Computed values

crystal; space group; method; bulk modulus [GPa]; lab value
BaFe2(PO4)2; P1; r2SCAN+U; 75; -
V2O3; P-1; r2SCAN+U; 192; V2O3 (R-3c): bulk modulus = 197 GPa (powder, synchrotron X-ray diffraction in helium to 18.9 GPa)
IrOs2O6; P42/mnm; DFT-PBEsol; 305; -
Cr6Ga3CN2; Cmcm; DFT-r2SCAN; 144; -
FeRu4Si; P-6m2; DFT-r2SCAN; 260; -
YH2IO6; P21/c; r2SCAN+rVV10; 60; -
Mn3Rh3Si2B; P-62m; DFT-r2SCAN; 177; -
Zr3N2; R-3c; DFT-r2SCAN; 206; -
ScCo6In4Ga2; P6/mmm; DFT-PBEsol; 144; -
Y3ZrH8; Pm-3m; DFT-r2SCAN; 96; -
VB4; Pnnm; DFT-r2SCAN; 231; -
Zr2TaFe6; P-3m1; DFT-r2SCAN; 154; -
orthorhombic CuGeO3; Pmma; r2SCAN+U+rVV10; 66; bulk modulus = 40 GPa (energy-dispersive synchrotron X-ray diffraction)
Sc2AsP; R-3m; DFT-r2SCAN; 97; -
LiNbCo2B8; Amm2; DFT-r2SCAN; 241; -
CoCrMoO4; Imma; r2SCAN+U; 179; -
Cu2ZnO4; I41/a; DFT-r2SCAN; 146; -
Fe2PdSb6; Pnnm; r2SCAN+rVV10; 94; -
Ni4Mn3Fe2Si3O16; R3m; DFT-r2SCAN; 200; -
PbSnSe2; R-3m; r2SCAN+rVV10; 55; -
Cs2Ga6Ge3Te14; P-3m1; r2SCAN+rVV10; 24; -
LiMg2CoFeS5; P1; DFT-r2SCAN; 55; -
orthorhombic LiMnO2; -; r2SCAN+U; 116; -
ZrFeSi; Pnma; DFT-r2SCAN; 152; -
Bi2CuO4; P4/ncc; r2SCAN+U; 61; -
MgCoCuSn; F-43m; DFT-r2SCAN; 88; -
SrGa2As2O7; R32; DFT-r2SCAN; 68; -
Ta3Os2C3; I4/mmm; DFT-r2SCAN; 341; -
FeIr3; Pm-3m; DFT-r2SCAN; 307; -
LiLa3HfTiO9; P-1; DFT-r2SCAN; 122; -
ZrI2Br; C2/m; r2SCAN+D4; 15; -
ScFeC2; P63/mmc; DFT-r2SCAN; 182; -